DFT results

At the PW91 level, cubic TiGe [F-43m] shows a mean atomic volume of 24.9 A^3/atom.

According to DFT (LDA), PbSnO3 [P4mm] (on the lattice of PbTiO3) has a harmonic mean of the directional hole effective masses of 0.642 m_e.

According to PET-OMat-S (machine-learned potential), rhombohedral HfSiC₂ [R3m] has a bulk modulus of 159 GPa.

At the MACE-MPA-0 (machine-learned potential) level, hexagonal WPI [P-6m2] (remark: doubtful: it includes the strain energy of another functional's geometry) shows an E_form of 0.31 eV atom⁻¹.

At the DFT-PBEsol level, LiNbS3 [R-3] (+0.75% uniaxial strain along [1-100]) (remark: doubtful) shows a conduction-band effective mass of 0.86 m_e.

According to DFT (r2SCAN), cubic BaTiO₃ (biaxial ε∥ = +2.4%, (001) plane) has a mass per unit volume of 5.874 g/cm³, a mean nearest-neighbour distance of 2.173 Å, a shortest Ba nearest-neighbour distance of 2.839 Å, a distance from Ba to its farthest first-shell neighbor of 2.895 Å and a (001) out-of-plane strain of -1.592 %. As measured, unstrained BaTiO3 (cubic, Pm-3m) has a density of 6.02 g/cm³.

At the DFT-PBE level, hexagonal Pd₆Si₂Ge [P-6] (remark: doubtful: it includes the strain energy of another functional's geometry) shows an E_form of -0.63 eV atom⁻¹.

According to MACE-MPA-0 (machine-learned potential), trigonal HfMoCN [P3m1] has a Voigt–Reuss–Hill shear modulus of 112.1 GPa, an aggregate Young's modulus Y (VRH) of 292.5 GPa, an elastic stiffness coefficient c11 of 398.1 GPa, an elastic stiffness coefficient c12 of 149.9 GPa, an elastic stiffness coefficient c13 of 158.1 GPa and an elastic stiffness coefficient c33 of 531.6 GPa.

At the MACE-MPA-0 (machine-learned potential) level, WC-type TaN (+1.6% uniaxial strain parallel to [1-100]) (remark: without LO-TO splitting) shows a highest phonon wavenumber at q = 0 (without LO–TO splitting) of 436 1/cm.

According to DFT-PBE, trigonal Ge₃C [P3m1] (biaxial ε∥ = -1.6%, (0001) plane) has an a of 3.582 Å, a length of lattice vector c of 6.213 Å, a mass per unit volume of 5.531 g/cm³, a mean nearest-neighbour distance of 2.134 Å, a shortest Ge nearest-neighbour distance of 2.017 Å and a distance from Ge to its farthest first-shell neighbor of 2.484 Å.

At the DFT-PBE level, rhombohedral Mg₆HgTe₇ [R3m] shows a conduction-band effective mass of 0.12 m_e.

At the mBJ level, orthorhombic KYHf₂O₆ [Amm2] shows a harmonic mean of the directional hole effective masses of 1.971 m_e.

According to DFT-PBE, trigonal Al₂Cu [P-3m1] (biaxial ε∥ = +2.4%, (0001) plane) has an a of 2.928 Å, a length of lattice vector c of 6.174 Å, a mass per unit volume of 4.258 g/cm³, a mean nearest-neighbour distance of 2.577 Å, a shortest Cu nearest-neighbour distance of 2.577 Å and a distance from Cu to its farthest first-shell neighbor of 2.928 Å. Measurements on unstrained Al2Cu (θ, I4/mcm) find a density of 4.36 g/cm³.

According to DFT-PBE, monoclinic ordered Cd₀.₆Zn₀.₄Se₀.₈Te₀.₂ [Cm] has a mean atomic volume of 28.4 A^3/atom.

According to DFT (r2SCAN), Ba2ZrTiO6 [I4mm] (on the lattice of Pb2ZrTiO6) has a calculated band-gap energy of 2.86 eV. As measured, unstrained Ba2ZrTiO6 (alloy, Pm-3m) has a band gap of 3.3 eV (diffuse reflectance).

At the DFT (r2SCAN) level, orthorhombic ordered In₀.₄Ga₀.₄Al₀.₂Sb [C222] shows a harmonic mean of the directional hole effective masses of 0.066 m_e and an energy difference ΔE with respect to the C2 ordered configuration of 0.301 meV atom⁻¹.